Ge2Si3 [Cm], -2% biaxial strain in the (010) plane by GFN1-xTB (tight binding) -> average volume per atom 22.3 Å3/atom
CdCoSe2 [No. 8] by DFT (PBEsol) -> average volume per atom 23.2 Å3/atom
WMoSe6 [P4mm] by WC -> average volume per atom 33.0 Å3/atom
cubic perovskite BaGeO3 by MACE-MPA-0 (machine-learned potential) -> average volume per atom 12.6 Å3/atom
IrCo9Al2 [P-3m1], at 2.5 GPa by DFT (PBEsol) -> average volume per atom 11.0 Å3/atom
PtSn4 [No. 68], +2% biaxial strain in the (001) plane by MACE-MPA-0 (machine-learned potential) -> average volume per atom 25.1 Å3/atom; vs experiment: unstrained PtSn4 (Ccce): volume 23.39 Å³/atom (diffraction)
Ag2NiSn [No. 216] by r2SCAN meta-GGA -> average volume per atom 16.5 Å3/atom
Ta3VO10 [No. 38] by DFT (PBE) -> average volume per atom 16.8 Å3/atom